DFT results

Q: What does DFT (PBE) give for Au<sub>3</sub>MnB<sub>2</sub>C<sub>2</sub> (space group P-6m2) (keeping the MnRh<sub>3</sub>B<sub>2</sub>C<sub>2</sub> lattice)?
A: The calculated band gap is 0.00 eV.

Q: What does DFT (LDA) give for ordered Sn<sub>0.75</sub>Ge<sub>0.25</sub>O<sub>2</sub> (space group I-42m)?
A: The calculated band gap is 0.96 eV.

Measurements on unstrained AlSb (phase not stated) find a band gap of 1.6 eV (indirect, conduction minimum near X).
Q: What does HSE06@PBE give for wurtzite aluminum antimonide (space group P6<sub>3</sub>mc) (-0.75% [0001] uniaxial strain)?
A: The calculated band gap is 1.53 eV.

Task: estimate the HSE06@PBE result for ordered InSe<sub>0.5</sub>S<sub>0.5</sub> (space group R3m) (+1.5% [0001] uniaxial strain, lateral dimensions fixed).
Answer: calculated band gap 1.20 eV

Task: estimate the rSCAN result for Sn<sub>3</sub>S<sub>4</sub>Se<sub>2</sub> (space group P-3m1).
Answer: calculated band gap 1.07 eV

Task: estimate the GW (G0W0@PBE) result for ZrMgS<sub>3</sub> (space group P1).
Answer: calculated band gap 1.49 eV

Q: What does DFT (PBEsol) give for Zr<sub>2</sub>HfSiO<sub>8</sub> (space group Pm)?
A: The calculated band gap is 2.76 eV.

As measured, Si0.5Ge0.5 (alloy, amorphous) has an optical gap of 1.43 eV (film, hydrogenated a-Si,Ge:H, about 50 at.% Ge, magnetron sputtered, Tauc plot).
Task: estimate the DFT (PBEsol) result for wurtzite Si<sub>0.5</sub>Ge<sub>0.5</sub> (space group P6<sub>3</sub>mc) (under biaxial strain of +2.4% in the (0001) plane).
Answer: calculated band gap 0.00 eV

Task: estimate the HSE06@PBE result for BaNCTeCl (space group P2<sub>1</sub>/m).
Answer: calculated band gap 3.53 eV

Task: estimate the DFT (PBEsol) result for YInAlN3 (space group I4mm) (at 7.5 GPa).
Answer: calculated band gap 0.91 eV

Q: What does GLLB-SC give for an ultrathin sheet of gallium telluride?
A: The calculated band gap is 2.24 eV.

Q: What does HSE06@PBE give for ordered Ge<sub>0.5</sub>Si<sub>0.5</sub>O<sub>2</sub> (space group I-4) (under biaxial strain of +1.5% in the (110) plane, other dimensions fixed)?
A: The calculated band gap is 6.27 eV.

Q: What does hybrid DFT (HSE06) give for an ultrathin sheet of tin selenide?
A: The calculated band gap is 1.51 eV.

Q: What does DFT (r2SCAN) give for Zn<sub>2</sub>MgCd<sub>3</sub>O<sub>6</sub> (space group P31m)?
A: The calculated band gap is 0.77 eV.

Experimentally, HgI (I4/mmm) has a band gap of 2.37 eV (at 300 K, by optical absorption, on a single crystal).
Q: What does PBE0@PBE give for moschelite (mercurous iodide) (space group I4/mmm)?
A: The calculated band gap is 2.83 eV.

Q: What does r2SCAN+D3(BJ) give for AlBNP (space group P-6m2) (under an applied pressure of 4 GPa)?
A: The calculated band gap is 0.87 eV.

Task: estimate the DFT (PBE) result for Cd<sub>2</sub>ZnMg<sub>3</sub>S<sub>3</sub>Se<sub>3</sub> (space group Cm) (-1.5% [010] uniaxial strain).
Answer: calculated band gap 1.61 eV

Experiment gives MgSe (zinc blende, F-43m) a band gap of 4.05 eV (300 K).
Q: What does hybrid DFT (HSE06) give for wurtzite MgSe (space group P63mc)?
A: The calculated band gap is 3.65 eV.

As measured, unstrained TiO2 (rutile, P42/mnm) has a band gap of 3.0 eV.
Task: estimate the GW (G0W0@PBE) result for rutile titanium dioxide (-1.6% [001] uniaxial strain).
Answer: calculated band gap 3.17 eV

Task: estimate the HSE03 result for RuBiO<sub>3</sub> (space group R3c) (under an applied pressure of 5 GPa).
Answer: calculated band gap 0.00 eV

Task: estimate the GW (G0W0@PBE) result for MoSeTe (space group P63mc).
Answer: calculated band gap 0.90 eV

In experiments on Nb2O5 (phase not stated), the band gap is 3.4 eV (n-type).
Task: estimate the HSE06@PBE result for niobium pentoxide (space group Pmmn).
Answer: calculated band gap 4.22 eV

Q: What does B3LYP give for ordered Ga<sub>0.5</sub>Al<sub>0.5</sub>N (space group P3m1) (under biaxial strain of +3% in the (0001) plane, other dimensions fixed)?
A: The calculated band gap is 4.12 eV.

Task: estimate the optB88-vdW result for ordered Ta<sub>0.5</sub>Nb<sub>0.5</sub>O<sub>2</sub> (space group Cmmm) (under an applied pressure of 4 GPa).
Answer: calculated band gap 0.00 eV